Calculated properties

1. rubidium silver selenide (RbAg5Se3) in P4/nbm, tetragonal: r2SCAN atomic volume 23 Å3/atom [measured: volume 22.83 Å³/atom (diffraction)]
2. rhombohedral titanium trifluoride: r2SCAN atomic volume 14 Å3/atom [measured: volume 14.53 Å³/atom (diffraction)]
3. nickel gallium germanide (Ni5Ga3Ge2) in Cmcm, orthorhombic: r2SCAN atomic volume 13 Å3/atom
4. Sm2Rh2CdH2 in P4/mbm: r2SCAN atomic volume 17 Å3/atom
5. thallium gallium fluoride (TlGa2F7) in I4/mmm, tetragonal: r2SCAN atomic volume 12 Å3/atom
6. cesium manganese chromium iodide (CsMnCrI6) in Cmcm, orthorhombic: r2SCAN atomic volume 45 Å3/atom
7. magnesium hafnium tantalum sulfide (Mg3Hf2Ta2S8) in P2/m, monoclinic: PBEsol atomic volume 17 Å3/atom
8. manganese chromium selenide (Mn3Cr2Se6) in P-3m1, trigonal: r²SCAN+rVV10 atomic volume 20 Å3/atom